First-principles data

| Crystal | Symmetry | Case | Method | Remark | Result | experiment |
|---|---|---|---|---|---|---|
| trigonal Ga3AsSb2 | #156 | at p = 2 GPa | r²SCAN | - | lattice constant a 4.188 Å; lattice constant c 10.26 Å; density 5.623 g/cm³; mean distance to the nearest neighbour 2.527 Å; shortest distance from As to its first shell of neighbours 2.435 Å; longest distance from As to its first shell of neighbours 2.525 Å | - |
| monoclinic Sr2PbO4 (strontium orthoplumbate) | #11 | - | r²SCAN | without LO-TO splitting | top optical phonon 644 cm⁻¹ | - |
| rhombohedral ordered In0.5Ga0.5As0.25P0.75 | #160 | - | HSE06 | - | volume 23.9 Å³ per atom | - |
| Ra2LaSbO6 | R-3 | on the lattice of Ra2LaBiO6 | PBEsol | - | mean distance to the nearest neighbour 2.277 Å; mean distance from the Sb site to its 6 nearest neighbours 2.035 Å | - |
| trigonal Ta2HfSiC4 | #156 | - | PBEsol | - | density of states within about 0.2 eV of the Fermi level 0.351 states/eV per atom; shear modulus (Hill average) 61.23 GPa; Young's modulus (Hill average) 166.7 GPa; elastic constant C11 316.2 GPa; elastic constant C12 129.3 GPa; elastic constant C13 137.9 GPa | - |
| Pt | Fm-3m | +1% biaxial strain in the (110) plane | GFN1-xTB (tight binding) | - | volume 17.2 Å³ per atom | unstrained Pt (Fm-3m): volume 15.09 Å³/atom (diffraction) |
| triclinic LiCuInAlTe2S2 | #1 | - | HSE06 | - | highest zone-centre vibration of the computed cell 419.3 cm⁻¹; energy of mixing from LiCuInAlTe4 and LiCuInAlS4 in the I-4 structure 28.96 meV/atom | - |
| monoclinic HfVSe2Te2 | #10 | - | rVV10 | - | energy of formation -0.71 eV per atom | - |
| orthorhombic V2WSi6 | #21 | - | HSE06 | - | calculated band gap 0.00 eV | - |
| hexagonal AuIrO2 | #194 | - | HISS | without LO-TO splitting | top optical phonon 710 cm⁻¹ | - |
| BaBi2O6 | P-31m | - | mTASK | - | mean electron mass 0.65 electron masses | - |
| orthorhombic tungsten diphosphide | - | +2% isotropic strain within the (100) plane | PBEsol | - | volume 14.9 Å³ per atom | unstrained WP2 (Cmc21): volume 14.64 Å³/atom (diffraction) |
| CdSn4Te5 | I4 | - | vdW-DF3-opt1 | - | density of states within about 0.2 eV of the Fermi level 0.097 states/eV per atom | - |
| orthorhombic ordered In0.25Ga0.75N | #38 | +1% isotropic strain within the (001) plane | r²SCAN | - | lattice constant a 3.302 Å; lattice constant b 6.623 Å; lattice constant c 9.186 Å; density 6.282 g/cm³; mean distance to the nearest neighbour 1.977 Å; shortest distance from In to its first shell of neighbours 2.098 Å | - |
| cinnabar-type HgSe | P3221 | - | rVV10 | - | volume 27.6 Å³ per atom | HgSe (F-43m): volume 27.98 Å³/atom (diffraction) |
| omega-Nb | P6/mmm | -1.5% uniaxial strain along [1-100] | HSE06 | - | density of states within about 0.2 eV of the Fermi level 0.843 states/eV per atom; mean Fermi velocity 5.333 10⁵ m/s; energy relative to the unstrained cell 2.961 meV/atom; uniaxial stress, positive in tension -3.256 GPa | - |
| tetragonal ZrNbCN | #123 | - | LAK | - | density of states within about 0.2 eV of the Fermi level 0.382 states/eV per atom; mean Fermi velocity 7.493 10⁵ m/s | - |
| tetragonal Hf3Ru2Co | #123 | - | r²SCAN | - | volume 16.4 Å³ per atom | - |
| tetragonal ordered InP0.25As0.5Sb0.25 | #115 | - | MS1 | - | energy of formation -0.20 eV per atom | - |
| tetragonal ordered AuIn0.5Al0.5Te2 | #82 | - | PBEsol | - | lowest optical phonon at the zone centre (negative if imaginary) 22.37 cm⁻¹; mean lattice thermal conductivity at 300 K 0.628 W/(m K); lattice thermal conductivity across the c axis at 300 K 0.646 W/(m K); lattice thermal conductivity along the c axis at 300 K 0.593 W/(m K); mean lattice thermal conductivity at 300 K with a single isotope of each element 0.628 W/(m K) | - |
| trigonal ordered HgS0.5Se0.5 | #156 | - | PET-OMat-S (machine-learned potential) | - | energy of formation -0.15 eV per atom | - |
| rhombohedral ordered CdS0.25Se0.25Te0.5 | #160 | - | HSE06 | - | calculated band gap 0.91 eV | - |
| TaIrSn | F-43m | - | mBJ | - | hole mass (harmonic mean over directions) 0.709 m_e | - |
| monoclinic Cu2ZnSiO4 | #12 | - | SevenNet-l3i5 (machine-learned potential) | - | volume 10.8 Å³ per atom | - |
| TiAg2 | Cmcm | - | PET-OMat-S (machine-learned potential) | not the ground state | energy of formation 0.03 eV per atom | - |
| Zn5S3Te2 | C2 | -1.5% uniaxial strain along [010] | Stillinger-Weber (force field) | without LO-TO splitting | top optical phonon 441 cm⁻¹ | - |
| Mg2FeH6 | Fm-3m | - | B3LYP | - | calculated band gap 4.58 eV | - |
| SrCaTe6 | P-4 | - | r²SCAN | doubtful | static permittivity 45.7 | - |
| trigonal Ba3Se2Te | #164 | - | LDA | - | volume 36.0 Å³ per atom | - |
| Sr3VPO8 | R3m | at 10 GPa | PBE0 | - | calculated band gap 6.60 eV | - |
| Hg2Zn3SSe4 | R3m | +3.6% biaxial strain in the (11-20) plane, other dimensions held | vdW-DF-C09 | - | energy relative to the unstrained cell 27.79 meV/atom; mean in-plane stress, positive in tension 4.756 GPa | - |
| tetragonal SrZrPd2 | #123 | - | PET-OMat-S (machine-learned potential) | - | lowest optical phonon at the zone centre (negative if imaginary) 60.29 cm⁻¹ | - |